DFT results

r2SCAN+rVV10 predicts that Ge4Se3Te (space group Pm) has a volume of 24.9 Å^3/atom. Experimentally, ErH2 (Fm-3m) has a volume of 11.20 Å³/atom (diffraction). PBEsol predicts that beta-ErH2 (space group Fm-3m) has a volume of 11.4 Å^3/atom. PBEsol gives Mg2Zn3O5 (space group R3m) (+2.4% biaxial strain in the (0001) plane) a volume of 12.2 Å^3/atom. LDA predicts that In2TeSe (space group P-6m2) ((0001) biaxial strain, ε = +1.5%) has a volume of 32.0 Å^3/atom. PET-OMAD-S (machine-learned potential) gives SrAu2ZrSe4 (space group Imm2) a volume of 26.2 Å^3/atom. revPBE+SOC gives tetragonal strontium magnesium tungstate a volume of 13.0 Å^3/atom. As measured, InN (P63mc) has a volume of 15.39 Å³/atom (diffraction). revTPSS gives rock-salt indium(III) nitride (space group Fm-3m) a volume of 12.8 Å^3/atom. In experiments on unstrained TiO2 (P42/mnm), the volume is 10.38 Å³/atom (diffraction). PBE predicts that rutile titania (space group P42/mnm) ((001) biaxial strain, ε = +1.5%) has a volume of 10.9 Å^3/atom.